{"compound": "Ba3 Ge1 O5", "space_group": "I4/mcm, #140", "method": "LDA", "remark": "doubtful", "a [Å]": 7.136}
{"compound": "Al1 Ga1 Li2 O4", "space_group": "C2/m, #12", "system": "under biaxial strain of +3% in the (010) plane", "method": "PBEsol", "a [Å]": 9.975, "b [Å]": 2.831, "unit-cell parameter c [Å]": 5.113, "density [g/cm³]": 4.075, "average nearest-neighbor distance ⟨d_NN⟩ [Å]": 2.003, "shortest Li–X distance (X in the first shell) [Å]": 2.144}
{"compound": "N3 Ta1 Ti1 V1", "space_group": "Imm2, #44", "method": "r2SCAN", "a [Å]": 3.010, "b [Å]": 4.256, "unit-cell parameter c [Å]": 9.098, "density [g/cm³]": 9.168, "average nearest-neighbor distance ⟨d_NN⟩ [Å]": 2.103}
{"compound": "O8 Sc1 Si2 Ta1", "space_group": "I4̄m2, #119", "system": "under biaxial strain of -0.75% in the (110) plane", "method": "PBEsol", "a [Å]": 6.493, "unit-cell parameter c [Å]": 5.872, "density [g/cm³]": 5.502, "average nearest-neighbor distance ⟨d_NN⟩ [Å]": 1.701, "shortest Si–X distance (X in the first shell) [Å]": 1.627, "longest Si–neighbour distance in the first coordination sphere [Å]": 1.628}
{"compound": "orthorhombic tin selenide", "space_group": "Pnma, #62", "system": "uniaxial strain ∥ [100]: +1%", "observed": "SnSe (orthorhombic Pnma layered): a = 11.501, b = 4.153, c = 4.445 Å (295 K, earlier experimental crystal structure, on the paper's own axes); unstrained SnSe (Pnma): density 6.18 g/cm³ (theoretical (fully dense) density)", "method": "rev-vdW-DF2", "a [Å]": 11.79, "b [Å]": 4.210, "unit-cell parameter c [Å]": 4.417, "density [g/cm³]": 5.987, "average nearest-neighbor distance ⟨d_NN⟩ [Å]": 2.782, "shortest Se–X distance (X in the first shell) [Å]": 2.782}
{"compound": "Pd1 Pt3 Si4", "space_group": "Pm, #6", "system": "under biaxial strain of +2.25% in the (010) plane", "method": "LDA", "a [Å]": 5.664, "b [Å]": 3.470, "unit-cell parameter c [Å]": 6.060, "density [g/cm³]": 11.21, "average nearest-neighbor distance ⟨d_NN⟩ [Å]": 2.430, "shortest Pt–X distance (X in the first shell) [Å]": 2.420}
{"compound": "Hg1 S1 Se1 Zn1", "space_group": "Pmm2, #25", "system": "under biaxial strain of +1.5% in the (001) plane", "method": "r2SCAN", "a [Å]": 4.102, "b [Å]": 4.153, "unit-cell parameter c [Å]": 5.750, "density [g/cm³]": 6.392, "average nearest-neighbor distance ⟨d_NN⟩ [Å]": 2.450, "shortest Zn–X distance (X in the first shell) [Å]": 2.380}
{"compound": "Cr1 O2 Pt1", "space_group": "C2/m, #12", "system": "uniaxial strain ∥ [001]: +1.2%", "method": "PBEsol", "a [Å]": 4.811, "b [Å]": 2.900, "unit-cell parameter c [Å]": 6.379, "density [g/cm³]": 10.76, "average nearest-neighbor distance ⟨d_NN⟩ [Å]": 1.973, "shortest Pt–X distance (X in the first shell) [Å]": 2.015}
{"compound": "Cd1 S1 Se1 Zn1", "space_group": "R3m, #160", "method": "PBEsol", "a [Å]": 4.016, "unit-cell parameter c [Å]": 20.13, "density [g/cm³]": 5.119, "average nearest-neighbor distance ⟨d_NN⟩ [Å]": 2.438, "shortest Zn–X distance (X in the first shell) [Å]": 2.409, "longest Zn–neighbour distance in the first coordination sphere [Å]": 2.430}
{"compound": "Ag1 Er1 Ni6 O8", "space_group": "R3̄, #148", "method": "PBE+U", "a [Å]": 8.102, "unit-cell parameter c [Å]": 9.667}
{"compound": "NiHgF3", "space_group": "Pm-3m", "method": "PBEsol", "a [Å]": 4.001, "density [g/cm³]": 8.201, "average nearest-neighbor distance ⟨d_NN⟩ [Å]": 2.166}
{"compound": "Bi4 S1 Se2 Te3", "space_group": "Pm, #6", "system": "uniaxial strain ∥ [001]: -1%", "method": "PBE+D3(BJ)", "a [Å]": 7.372, "b [Å]": 4.264, "unit-cell parameter c [Å]": 9.953, "density [g/cm³]": 7.714, "average nearest-neighbor distance ⟨d_NN⟩ [Å]": 2.916, "shortest Bi–X distance (X in the first shell) [Å]": 2.739}
{"compound": "2H-aluminum nitride", "observed": "a = 3.112, c = 4.981 Å (wurtzite), density 3.2 g/cm³ (wurtzite, technical-grade ceramic, approximate guide value)", "method": "PBEsol", "a [Å]": 3.114, "unit-cell parameter c [Å]": 4.984, "density [g/cm³]": 3.253, "average nearest-neighbor distance ⟨d_NN⟩ [Å]": 1.892, "shortest Al–X distance (X in the first shell) [Å]": 1.892, "longest Al–neighbour distance in the first coordination sphere [Å]": 1.904}
{"compound": "Bi1 Cu4 In1", "space_group": "P6̄m2, #187", "system": "at 8 GPa", "method": "PBE", "a [Å]": 4.484, "unit-cell parameter c [Å]": 5.469, "density [g/cm³]": 10.08, "average nearest-neighbor distance ⟨d_NN⟩ [Å]": 2.562}
{"compound": "C5 Nb4 V1", "space_group": "R3̄m, #166", "method": "PBEsol", "a [Å]": 3.111, "unit-cell parameter c [Å]": 37.86, "density [g/cm³]": 7.578, "average nearest-neighbor distance ⟨d_NN⟩ [Å]": 2.184, "shortest Nb–X distance (X in the first shell) [Å]": 2.208, "longest Nb–neighbour distance in the first coordination sphere [Å]": 2.224}
{"compound": "Ba2 Ca1 O12 Sr1 Ti4", "space_group": "I4/mmm, #139", "method": "LDA", "a [Å]": 5.493, "unit-cell parameter c [Å]": 15.51, "density [g/cm³]": 5.575, "average nearest-neighbor distance ⟨d_NN⟩ [Å]": 2.087, "shortest Ti–X distance (X in the first shell) [Å]": 1.892, "longest Ti–neighbour distance in the first coordination sphere [Å]": 1.986}
{"compound": "La1 Rb1 S2", "space_group": "R3̄m, #166", "system": "under biaxial strain of -2% in the (0001) plane", "observed": "unstrained La1 Rb1 S2 (α-NaFeO2 type, R-3m): a = 4.292, c = 22.89 Å (X-ray diffraction)", "method": "PBE", "a [Å]": 4.238, "unit-cell parameter c [Å]": 23.38, "density [g/cm³]": 3.952, "average nearest-neighbor distance ⟨d_NN⟩ [Å]": 3.022, "shortest La–X distance (X in the first shell) [Å]": 2.901, "longest La–neighbour distance in the first coordination sphere [Å]": 2.901}
{"compound": "Mo1 Te4 W1", "space_group": "P6̄m2, #187", "method": "rev-vdW-DF2", "a [Å]": 3.535, "unit-cell parameter c [Å]": 14.09, "density [g/cm³]": 8.607, "average nearest-neighbor distance ⟨d_NN⟩ [Å]": 2.734, "shortest W–X distance (X in the first shell) [Å]": 2.737, "longest W–neighbour distance in the first coordination sphere [Å]": 2.737}
{"compound": "Rh2 Ti1 W1", "space_group": "P4/mmm, #123", "method": "PBEsol", "a [Å]": 2.782, "unit-cell parameter c [Å]": 7.458, "density [g/cm³]": 12.58, "average nearest-neighbor distance ⟨d_NN⟩ [Å]": 2.707, "shortest Ti–X distance (X in the first shell) [Å]": 2.704, "longest Ti–neighbour distance in the first coordination sphere [Å]": 2.782}
{"compound": "Hf2TiSe6", "space_group": "R-3", "system": "-1.2% uniaxial strain along [11-20]", "method": "PBE+D3(BJ)", "a [Å]": 6.307, "unit-cell parameter c [Å]": 18.05, "density [g/cm³]": 7.092, "average nearest-neighbor distance ⟨d_NN⟩ [Å]": 2.592, "shortest Ti–X distance (X in the first shell) [Å]": 2.571, "longest Ti–neighbour distance in the first coordination sphere [Å]": 2.579}
{"compound": "Bi2 O8 W1 Zr1", "space_group": "C2, #5", "method": "PBEsol", "a [Å]": 7.104, "b [Å]": 11.21, "unit-cell parameter c [Å]": 5.124, "density [g/cm³]": 8.582, "average nearest-neighbor distance ⟨d_NN⟩ [Å]": 2.004, "angle between the a and c axes of the conventional cell [deg]": 128.9}
{"compound": "CeFeCoGe2", "space_group": "I-4m2", "method": "PBEsol", "a [Å]": 3.998, "unit-cell parameter c [Å]": 9.895, "density [g/cm³]": 8.404, "average nearest-neighbor distance ⟨d_NN⟩ [Å]": 2.477, "shortest Ce–X distance (X in the first shell) [Å]": 3.111, "longest Ce–neighbour distance in the first coordination sphere [Å]": 3.180}
{"compound": "baddeleyite-type titanium dioxide", "space_group": "P2₁/c, #14", "system": "at 10 GPa", "observed": "TiO2 (akaogiite, P21/c) at ambient pressure: density 4.72 g/cm³", "method": "PBE", "a [Å]": 4.751, "b [Å]": 4.869, "unit-cell parameter c [Å]": 4.965, "density [g/cm³]": 4.684, "average nearest-neighbor distance ⟨d_NN⟩ [Å]": 1.915, "minimum distance from Ti to any other atom [Å]": 1.874}
{"compound": "Y₂Ti₂O₅S₂ (YTOS)", "space_group": "I4/mmm, #139", "observed": "a = 3.77, c = 22.806 Å (powder diffraction)", "method": "PBEsol", "a [Å]": 3.755, "unit-cell parameter c [Å]": 22.69, "density [g/cm³]": 4.334, "average nearest-neighbor distance ⟨d_NN⟩ [Å]": 2.143, "shortest O–X distance (X in the first shell) [Å]": 1.800, "longest O–neighbour distance in the first coordination sphere [Å]": 1.937}
{"compound": "HfTiO₄ (hafnium titanate)", "space_group": "I4̄m2, #119", "system": "uniaxial strain ∥ [001]: +2%", "observed": "unstrained HfTiO4 (Pbcn): density 7.21 g/cm³", "method": "PBEsol", "a [Å]": 3.854, "unit-cell parameter c [Å]": 10.23, "density [g/cm³]": 6.348, "average nearest-neighbor distance ⟨d_NN⟩ [Å]": 1.981, "shortest Ti–X distance (X in the first shell) [Å]": 1.969, "longest Ti–neighbour distance in the first coordination sphere [Å]": 1.985}
{"compound": "Hf1 O8 Zr3", "space_group": "Pmm2, #25", "method": "PBEsol", "a [Å]": 3.579, "b [Å]": 7.155, "unit-cell parameter c [Å]": 5.165, "density [g/cm³]": 7.285, "average nearest-neighbor distance ⟨d_NN⟩ [Å]": 2.070, "shortest O–X distance (X in the first shell) [Å]": 2.062}
{"compound": "N2 Sc1 Y1", "space_group": "P4/mmm, #123", "system": "uniaxial strain ∥ [110]: +1%", "method": "PBEsol", "a [Å]": 3.328, "unit-cell parameter c [Å]": 4.666, "density [g/cm³]": 5.201, "average nearest-neighbor distance ⟨d_NN⟩ [Å]": 2.333, "shortest Y–X distance (X in the first shell) [Å]": 2.333, "longest Y–neighbour distance in the first coordination sphere [Å]": 2.368}
{"compound": "Br1 Cl1 Li2", "space_group": "P3m1, #156", "system": "under biaxial strain of +1% in the (0001) plane", "method": "PBEsol", "a [Å]": 4.049, "unit-cell parameter c [Å]": 6.330, "density [g/cm³]": 2.388, "average nearest-neighbor distance ⟨d_NN⟩ [Å]": 2.396, "shortest Cl–X distance (X in the first shell) [Å]": 2.344, "longest Cl–neighbour distance in the first coordination sphere [Å]": 2.413}
{"compound": "Ge1 Pt4 Si3", "space_group": "Pm, #6", "system": "under biaxial strain of -3% in the (001) plane", "method": "r2SCAN", "a [Å]": 5.499, "b [Å]": 3.515, "unit-cell parameter c [Å]": 6.198, "density [g/cm³]": 12.99, "average nearest-neighbor distance ⟨d_NN⟩ [Å]": 2.419, "shortest Pt–X distance (X in the first shell) [Å]": 2.389}
{"compound": "ScV3As5", "space_group": "P-62m", "system": "at 6 GPa", "method": "PBEsol", "a [Å]": 7.791, "unit-cell parameter c [Å]": 3.610, "density [g/cm³]": 5.010, "average nearest-neighbor distance ⟨d_NN⟩ [Å]": 2.331, "shortest Sc–X distance (X in the first shell) [Å]": 2.604, "longest Sc–neighbour distance in the first coordination sphere [Å]": 2.604}
{"compound": "ZrTi", "space_group": "P-3m1", "method": "PBEsol", "a [Å]": 3.035, "unit-cell parameter c [Å]": 9.783, "density [g/cm³]": 5.920, "average nearest-neighbor distance ⟨d_NN⟩ [Å]": 2.905}
{"compound": "Sb2Se3", "space_group": "Pnma", "system": "+1% biaxial strain in the (100) plane", "observed": "Sb2Se3 (Pnma): a = 11.68 Å (300 K, on the paper's own axes); unstrained Sb2Se3 (Pnma): density 5.81 g/cm³ (300 K)", "method": "PBE+D3(BJ)", "a [Å]": 11.57, "b [Å]": 4.027, "unit-cell parameter c [Å]": 11.44, "density [g/cm³]": 5.987, "average nearest-neighbor distance ⟨d_NN⟩ [Å]": 2.688, "shortest Sb–X distance (X in the first shell) [Å]": 2.635}